Computed values

We ran PET-MAD-S 1.6 (machine-learned potential) on Pd4CuIn5 [P3m1] (+1% biaxial strain in the (0001) plane) and found that its cell volume per atom is 19 Å^3/atom.

When tetragonal molybdenum monoboride (at a pressure of 4 GPa) is calculated with LDA, the cell volume per atom is 10 Å^3/atom. As measured, MoB (I41/amd) at ambient pressure has a volume of 10.23 Å³/atom (diffraction).

We ran rev-vdW-DF2 on F2O6P2Te [P-3] and found that its cell volume per atom is 14 Å^3/atom.

When AsOSiV [Pmma] is calculated with PET-OMat-S (machine-learned potential), the cell volume per atom is 15 Å^3/atom.